{"compound": "LiSrAlF6", "space_group": "#163", "method": "optB88-vdW", "energy of formation [eV/atom]": -3.82}
{"compound": "HgTe", "space_group": "#216", "method": "MS2", "energy of formation [eV/atom]": -0.16, "experimental value": "formation enthalpy = -7.6 kcal/mol (298 K)"}
{"compound": "Ba3Er2P4S16", "space_group": "#60", "method": "PBE+D3", "energy of formation [eV/atom]": -1.25}
{"compound": "Ca10Ge16B6O51", "space_group": "#32", "method": "vdW-DF3-opt2", "energy of formation [eV/atom]": -2.40}
{"compound": "BaMnF4", "space_group": "#36", "method": "B3LYP", "energy of formation [eV/atom]": -3.62}
{"compound": "gamma-CuI", "space_group": "#216", "method": "vdW-DF3-opt2", "energy of formation [eV/atom]": -0.13, "experimental value": "formation enthalpy = -67.8 kJ/mol (298.15 K)"}
{"compound": "vulcanite CuTe", "space_group": "Pmmn", "method": "rev-vdW-DF2", "energy of formation [eV/atom]": -0.04, "experimental value": "formation enthalpy = -23.6 kJ/mol (powder, 298 K, emf)"}
{"compound": "KGaSnSe4", "space_group": "#23", "method": "HSE06, corrected for spin-orbit coupling", "energy of formation [eV/atom]": -0.82}
{"compound": "RbTiO(PO4)", "space_group": "#33", "method": "optB86b-vdW", "energy of formation [eV/atom]": -2.76}
{"compound": "Ag7PbP3S12", "space_group": "P21/c", "method": "rVV10", "energy of formation [eV/atom]": -0.23}
{"compound": "Na2ZnGe2S6", "space_group": "Cc", "method": "PBE+D3", "energy of formation [eV/atom]": -0.75}
{"compound": "MnP-type CrAs", "method": "OFR2", "energy of formation [eV/atom]": -0.29}
{"compound": "B20 PtAl", "method": "r²SCAN, corrected for spin-orbit coupling", "energy of formation [eV/atom]": -1.08, "experimental value": "formation enthalpy = -47.95 kcal/mol (298 K)"}
{"compound": "Dy4GaSbS9", "space_group": "#41", "method": "MS2", "energy of formation [eV/atom]": -1.67}
{"compound": "CeMoO4Cl", "space_group": "#7", "method": "vdW-DF-cx", "energy of formation [eV/atom]": -2.55}
{"compound": "IrGe", "space_group": "#62", "method": "PBE+D3", "energy of formation [eV/atom]": -0.33, "experimental value": "formation enthalpy = -66.2 kJ/mol (by direct synthesis calorimetry)"}